DFT results

NbVMo2 (Fm-3m, cubic) by DFT-HSE06 → mean atomic volume 15.3 Å³/atom
ordered In0.6Ga0.4P0.4Sb0.6 (R3m, rhombohedral) by r2SCAN+D4 → mean atomic volume 28.6 Å³/atom
Pt2Ag (I4/mmm, tetragonal) by DFT-r2SCAN → mean atomic volume 15.9 Å³/atom
Al2GeSe (I-42d, tetragonal), +2% biaxial strain parallel to (001) by DFT-PBEsol → mean atomic volume 24.1 Å³/atom
NbCo3 (Fmmm, orthorhombic) by DFT-r2SCAN → mean atomic volume 12.2 Å³/atom
LaSc3 (Cmmm, orthorhombic) by DFT-r2SCAN → mean atomic volume 27.2 Å³/atom
BeCu2BrCl3 (Cm, monoclinic), -0.8% biaxial strain parallel to (010) by DFT-r2SCAN → mean atomic volume 20.9 Å³/atom
wolframite NiWO4 by DFT-PBEsol (remark: not the ground state) → mean atomic volume 10.4 Å³/atom; vs measured: volume = 10.65 Å³/atom (diffraction)
BaSnO2 (Pmmn) by BEEF-vdW → mean atomic volume 25.9 Å³/atom
wurtzite ZnTe (P63mc), +0.75% biaxial strain in the (10-10) plane by PET-MAD-S 1.6 (machine-learned potential) → mean atomic volume 28.8 Å³/atom; vs measured: unstrained ZnTe (P63mc): volume = 27.59 Å³/atom (diffraction)
NbCrCo (Imma, orthorhombic), at 3 GPa by DFT-HSE06 → mean atomic volume 12.7 Å³/atom
Mg2V2Zr (I4/mmm, tetragonal) by DFT-PBEsol (remark: not the ground state; doubtful) → mean atomic volume 17.7 Å³/atom
Al5BiAs2Se3 (Pmm2) by DFT (LDA) → mean atomic volume 24.7 Å³/atom
HgGaBr4 (P-1, triclinic), at 4.5 GPa by rVV10 → mean atomic volume 26.5 Å³/atom
Li3Ag (Cmmm, orthorhombic) by r2SCAN+D3(BJ) → mean atomic volume 16.1 Å³/atom
γ′-GaSe by PET-OMAD-S+D3(BJ) (machine-learned potential) → mean atomic volume 23.0 Å³/atom; vs measured: GaSe (P63/mmc): volume = 24.24 Å³/atom (diffraction)